half-Heusler PbPdZr(111) surface (space group F4̄3m, no. 216)
functional: r²SCAN+rVV10
γ_surf: 1.8 J/m²

TlSbF8 (space group P-1)
functional: optB86b-vdW
crystal density: 5.54 g/cc
energy relative to competing phases: 13 meV per atom

tantalum-doped WSe₂ with a dopant concentration of 10^18 cm⁻³, grown at 1000 °C and anion share 0.1
functional: VASP (PBEsol with hybrid band edges)
remark: in holes, at the solubility limit
doping limit in cm⁻³ (log10): 20.76

Ba₂LiLuSi₂ (space group P4̄m2, no. 115)
functional: DFT-r2SCAN
crystal density: 4.87 g/cc
energy relative to competing phases: 6 meV per atom
cohesive energy: 3.75 eV atom⁻¹
DOS at EF: 0.03 per eV per atom

BaCuPt(0001) surface (space group P6₃/mmc, no. 194)
functional: DFT-r2SCAN
work function Φ: 1.7 eV

B19 Mg₀.₅Cd₀.₅(011) surface
functional: DFT-PBE
work function Φ: 3.8 eV

kullerudite (nickel diselenide), (010) slab
functional: r²SCAN+rVV10
γ_surf: 0.7 J/m²

cation-first Al₂Ga₂P₃As on +1.25% strained Si
functional: DFT-PBEsol
absolute strain in the barrier layer: 0.0990 %

CsK2BN2 (space group I4/mmm)
functional: DFT-HSE06
calculated min. direct gap: 3.16 eV

Cu₅Ga₃S₇ (space group P1, no. 1)
functional: DFT-r2SCAN
crystal density: 4.59 g/cc
energy relative to competing phases: 53 meV per atom
cohesive energy: 3.81 eV atom⁻¹

dolomite calcium magnesium carbonate (space group R3̄, no. 148)
functional: r²SCAN+U, scaled to measurement
Mn²⁺ emission energy (r2SCAN+U): 1.82 eV

Cu3Au-type Ir₃Pa(110) surface
functional: DFT-PBE
work function Φ: 4.1 eV

tetragonal RhTi
functional: r²SCAN+rVV10
net spin moment: 0.0 μB/atom

SiO₂ (ATO, 335 K, 8 bar), pure xenon gas
functional: VASP (PBE-D3)
guest diffusion barrier: 0.660 RT
log10 KH (KH in mmol/g/bar): 1.51

singly positively charged ClV defect in cubic SiC with C on a back site at a strain of (−2%, −1.6%, 0%)
functional: PBE spin-spin tensor
D: 2188 MHz
transverse zero-field splitting E: 469 MHz

FORh (space group Pna2₁, no. 33)
functional: DFT-r2SCAN
cell volume per atom: 11 Å³ per atom

Al₄CN₂O (space group I4̄, no. 82)
functional: DFT-HSE06
calculated E_gap: 3.0 eV

CsP₂Pt₂(101) surface (space group I4/mmm, no. 139)
functional: DFT-PBE
remark: perhaps lowered by a distortion
γ_surf: 0.1 J/m²

Zn-doped CuAlS₂ (10^17 cm⁻³) grown at 950 °C with an anion share of 1 and a Cu share of 1
functional: our DFT code (r²SCAN)
log₁₀ solid solubility (cm⁻³): 21.20
supersaturation (μ − μ_sat): -1.04 eV

neodymium oxytelluride (space group I4/mmm, no. 139)
functional: DFT-r2SCAN
cell volume per atom: 21 Å³ per atom
experiment: volume 20.75 Å³/atom (diffraction)

Cd₃GdLu₂ (space group P4/mmm, no. 123)
functional: two-component LDA
lifetime of delocalized positrons in the perfect lattice: 180 ps

Ba₂Pt(001) surface (space group Cmcm, no. 63)
functional: DFT-PBE
remark: perhaps lowered by a distortion
γ_surf: 0.4 J/m²

HfN gate on 2.5-nm-thick HfO₂ and 0.4-nm-thick SiO₂ with a capping plane containing 2 Al and an oxygen plane containing 2 N
functional: PBEsol rigid separation
work of separation: 6.25 J/m²

IrOsYb₂ (space group Fm3̄m, no. 225)
functional: r²SCAN+rVV10
crystal density: 16.41 g/cc
energy relative to competing phases: 290 meV per atom
cohesive energy: 5.37 eV atom⁻¹
DOS at EF: 1.41 per eV per atom